AlB2N3 (I-4m2), (001) plane strained biaxially by +0.8%; MS2; calculated smallest direct gap: 3.960 eV
zincite (ZnO), (0001) plane strained biaxially by -1%; HSE06@PBE; calculated smallest direct gap: 2.576 eV [experiment: unstrained ZnO (P63mc): band gap = 3.28 eV (powder, 300 K, photoluminescence)]
Al3NP2 (P3m1), on the lattice of Ga3NP2; LDA (remark: doubtful: the gap is so narrow that the bands may be crossed or inverted); calculated smallest direct gap: 0.119 eV
B2NP (P-4m2), [001] axis strained uniaxially by +1%; GW (G0W0@PBEsol); calculated smallest direct gap: 1.370 eV
rock-salt MgS, sheared by +3% between the [110] and [001] axes; GGA-PBEsol; calculated smallest direct gap: 3.537 eV
zircon-type LuPO4 (I41/amd), under 6 GPa pressure; GGA-PBE; calculated smallest direct gap: 6.059 eV [experiment: LuPO4 (I41/amd) at ambient pressure: optical gap = 8.6 eV (host exciton creation energy)]
BAs (F-43m), at the lattice parameters of BP; PBE0; calculated smallest direct gap: 5.157 eV [experiment: unstrained BAs (zinc blende, F-43m): smallest direct gap = 4.12 eV (300 K, spectroscopic ellipsometry)]
wurtzite BP, (0001) plane strained biaxially by +2%; GGA-PBE; calculated smallest direct gap: 2.607 eV [experiment: BP (F-43m): smallest direct gap = 4.25 eV (film, photo- and electroreflectance)]
TiSiC2 (P-4m2); HSE; calculated smallest direct gap: 1.061 eV
BGaAl2N4 (I-4); PBE0@PBE; calculated smallest direct gap: 4.978 eV
zinc-blende Si0.5Ge0.5, (001) plane strained biaxially by +0.5%; GGA-PBEsol; calculated smallest direct gap: 1.529 eV
SrGaGeH (P3m1), +1% biaxial strain in the (0001) plane; WC; calculated smallest direct gap: 0.176 eV
AlBNP (P3m1), under 4 GPa pressure; HSE; calculated smallest direct gap: 2.380 eV
ordered Ga0.5Al0.5Sb (P-4m2); LDA; calculated smallest direct gap: 0.570 eV
ordered In0.5Ga0.5N (P-4m2), [001] axis strained uniaxially by +1.2%; HSE06@PBE; calculated smallest direct gap: 1.329 eV [experiment: In0.5Ga0.5N (alloy, wurtzite, P63mc): band gap = 1.75 eV (film, 295 K, optical absorption)]
C (Fd-3m), -0.8% biaxial strain in the (001) plane; GW (G0W0@PBE); calculated smallest direct gap: 7.316 eV [experiment: unstrained C (diamond, Fd-3m): smallest direct gap = 7.3 eV (Γ25'v to Γ15c)]
zinc-blende AlAs (F-43m), at the lattice parameters of GaAs; GGA-PBEsol; calculated smallest direct gap: 1.934 eV [experiment: unstrained AlAs (F-43m): smallest direct gap = 3.1 eV (0 K, at zone centre)]
stishovite (SiO2), [110] axis strained uniaxially by -1%; HSE06@PBE; calculated smallest direct gap: 7.628 eV [experiment: unstrained SiO2 (P42/mnm): optical gap = 8.75 eV (single crystal, 290 K, optical absorption threshold)]
BeTe (F-43m), -1.6% biaxial strain in the (001) plane; GW (G0W0@PBE); calculated smallest direct gap: 4.554 eV [experiment: unstrained BeTe (F-43m): smallest direct gap = 4.2 eV]
GaBAs2 (I-42d); GGA-PBEsol; calculated smallest direct gap: 0.898 eV
rutile SnO2 (P42/mnm), +4.5% biaxial strain in the (001) plane, other dimensions held; GW (G0W0@PBE); calculated smallest direct gap: 1.248 eV [experiment: unstrained SnO2 (rutile, P42/mnm): band gap = 3.7 eV]
CsBr (Fm-3m), at the lattice parameters of CsCl; HSE06@PBE; calculated smallest direct gap: 5.907 eV [experiment: unstrained CsBr (Pm-3m): band gap = 7.3 eV]
rhombohedral NaN3, under 7.5 GPa pressure; r²SCAN; calculated smallest direct gap: 4.588 eV
ZnAl2O4 spinel; revPBE+D3(BJ); calculated smallest direct gap: 4.159 eV